Benchmark for LiNbO3-type NiPbO3

Lattice constant c
- expt.: 14.09 Å
- calculated, PBE+U: 14.4 Å

Lattice constant a
- expt.: 5.363 Å
- calculated, PBE+U: 5.44 Å